We ran r2SCAN+U on Fe2SiO4 in R-3 and found that its V/N is 10.0 Å³ per atom. In experiments on Fe2SiO4 (Pnma), the volume is 10.96 Å³/atom (296 K, diffraction). We ran r2SCAN+rVV10 on CuC2S2O6F6 in P-1 and found that its E_hull is 128 meV per atom, its cohesive energy is 4.30 eV/atom and its theoretical density is 2.89 g cm⁻³. We ran r2SCAN+rVV10 on AgGaTeSe in Cc and found that its F_vib(50 K) is 22 meV per atom, its F_vib(100 K) is 15 meV per atom, its F_vib(200 K) is -13 meV per atom, its F_vib(298 K) is -52 meV per atom, its F_vib(600 K) is -215 meV per atom and its F_vib(1000 K) is -492 meV per atom. We ran r2SCAN+U+rVV10 and HSE06 on FeCl3 in P312 and found that its static dielectric constant κ is 8.3. We ran PBEsol on HSE06 bands with spin–orbit coupling on mobile holes (h⁺) in half-Heusler ZrCoBi and found that its total DOS mass md* at room temperature is 1.2 m0, its effective DOS at room temperature is 3.4 ×10¹⁹ per cm³, its calculated Seebeck coefficient S at room temperature and 1 × 10¹⁸ cm⁻³ is 480 μV/K, its PF_max (model, 300 K) is 24 μW/(cm K²), its high-frequency dielectric constant is 18.9 and its low-frequency dielectric constant ε(0) is 28.7. When Sr2CoN2 in I4/mmm is calculated with r2SCAN and HSE06, the highest polar longitudinal optical phonon frequency is 820 cm⁻¹. When ordered SnTe0.25S0.75 in Pm is calculated with r2SCAN and r2SCAN+rVV10, the highest polar longitudinal optical phonon frequency is 296 cm⁻¹. We ran HSE06 with spin–orbit coupling on n-type conduction in ordered Ga0.25Al0.75As in P-43m and found that its highest power factor normalised by the relaxation time at room temperature is 8.7 ×10¹⁰ W/(m K² s), its highest power factor normalised by the relaxation time at 600 K is 29 ×10¹⁰ W/(m K² s) and its highest power factor normalised by the relaxation time at 900 K is 60 ×10¹⁰ W/(m K² s).